Simulation summary

Crystal  Space group  Case  Method  Remark  Result  experiment
orthorhombic TiNi<sub>3</sub>  Pmmn  external pressure of 10 GPa  r2SCAN  -  V/N 11.0 Å^3/atom  TiNi3 (P63/mmc) at ambient pressure: volume 11.67 Å³/atom (diffraction)
monoclinic Hf<sub>4</sub>Co<sub>3</sub>Au  Pm  -  HSE06  -  ΔE<sub>f</sub> -0.16 eV atom⁻¹  -
Co3AgCu2  P3m1  -  mBEEF  doubtful: it includes the strain energy of another functional's geometry  ΔE<sub>f</sub> 0.18 eV atom⁻¹  -
tetragonal PtAg<sub>6</sub>  I4/mmm  -  EAM (force field)  -  V/N 16.5 Å^3/atom  -